C3H9Br2IS (C2/c, monoclinic), at 2 GPa
functional: HSE06
unit-cell parameter a: 14.42 angstrom
unit-cell edge length c: 14.09 angstrom
crystal density: 2.755 g cm⁻³
avg. NN distance rNN: 1.425 angstrom
d_min(H–first shell): 1.084 angstrom
longest H bond length in the first coordination shell: 1.088 angstrom
measured: C3H9Br2IS (C2/c): a = 15.057, b = 9.757, c = 14.982 Å (single crystal, 293 K, single-crystal X-ray diffraction, on the paper's own axes)

β-TaNO (P21/c), at 5 GPa
functional: PBEsol
hole conductivity effective mass (directional harmonic mean): 1.225 m_0